First-principles data

r2SCAN gives TiAl$_2$ (P4/mmm) a density of 3.59 g/cm³, an energy above competing phases of 36 meV/atom, a cohesive energy of 4.39 eV/atom and a states at Fermi level of 0.47 per eV per atom. In experiments on TiAl2 (I41/amd), the density is 3.512 g/cm³ (X-ray density).
PBE predicts that Lu$_2$Sc$_2$Hf$_3$O$_{12}$ (P1) has a volume of 12.3 Å³/atom.
r2SCAN+rVV10 predicts that Ac$_2$PdTe$_4$ (P4/mmm) has a magnetic moment of 0.00 μB/atom.
HSE06 predicts that NaCuSc$_2$S$_4$ (R3m) has a theoretical least direct gap of 2.52 eV.
DD-r2SCANH with spin-orbit coupling predicts that K4SnSb2F14 (P-1) has a theoretical band gap of 8.43 eV.
r2SCAN+U gives AgNiF$_6$ (P$\bar{1}$) a volume of 12.0 Å³/atom.
r2SCAN+rVV10 gives BiInGe$_3$Te$_5$ (R3m) a formation energy of -0.12 eV/atom.
r2SCAN gives antiperovskite Sr3PbO (Pm-3m) a density of 5.85 g/cm³, an energy above competing phases of -46 meV/atom and a cohesive energy of 3.88 eV/atom.
r2SCAN+U predicts that FeAsO$_4$ (Imma) has a formation energy of -1.47 eV/atom. Measurements on FeAsO4 (P21/c) find a formation enthalpy of -899 kJ/mol (298.15 K, calorimetry).
r2SCAN+rVV10 predicts that Rb$_2$ScGaCl$_6$ (Fm$\bar{3}$m) has a magnetic moment of 0.00 μB/atom.
r2SCAN predicts that Zr$_3$Ta$_5$V$_{16}$ (P$\bar{4}$3m) (treated as non-magnetic) has a density of 8.92 g/cm³, a cohesive energy of 5.51 eV/atom and a states at Fermi level of 1.781 per eV per atom.
r2SCAN+rVV10 predicts that Tl$_4$Ba$_3$O$_5$ (R3m) has a density of 8.38 g/cm³ and a cohesive energy of 4.29 eV/atom.
r2SCAN predicts that W$_3$FeB$_4$ (Pmm2) has a magnetic moment of 0.00 μB/atom.
r2SCAN gives Cs$_5$MnO$_4$ (P$\bar{1}$) a formation energy of -1.47 eV/atom.
PBE gives Ta$_4$AlC$_3$ MAX phase a volume of 12.9 Å³/atom. In the lab, it shows a volume of 12.64 Å³/atom (293 K, diffraction).
HSEsol predicts that K$_2$MgSiS$_4$ (I$\bar{4}$) has a volume of 25.1 Å³/atom.
r2SCAN gives ScCo$_3$BeB (P6/mmm) (treated as non-magnetic) a volume of 10.7 Å³/atom.
r2SCAN+rVV10 predicts that CsCuFeF6 (P21) has a density of 4.48 g/cm³, an energy above competing phases of -7 meV/atom and a cohesive energy of 4.22 eV/atom.
r2SCAN predicts that NaLi2AsO4 (Pmn21) has a formation energy of -2.02 eV/atom.
r2SCAN+U fit to orders, Monte Carlo predicts that KFeO$_2$ (P3$_1$21) (transition: Néel) has a Néel temperature by the fit to orders of 846 K. As measured, KFeO2 (Pbca) has a Néel temperature of 983 K.
r2SCAN gives BaNb2O6 (P4/mmm) a volume of 14.2 Å³/atom. Measurements on BaNb2O6 (P21/c) find a volume of 13.86 Å³/atom (diffraction).
the filling of voids (r2SCAN+U), in part estimated by learned potentials gives Ag$_2$Mn$_3$O$_8$ (C2/m) (element: H) an energy above rivals once filled with H of 9 meV per atom.
r2SCAN+U+rVV10 gives Ni3O4 (Imma) a density of 5.88 g/cm³, an energy above competing phases of 55 meV/atom and a states at Fermi level of 0.34 per eV per atom.
PBE gives Ni$_3$Te$_2$ (P2$_1$/m) a formation energy of -0.16 eV/atom.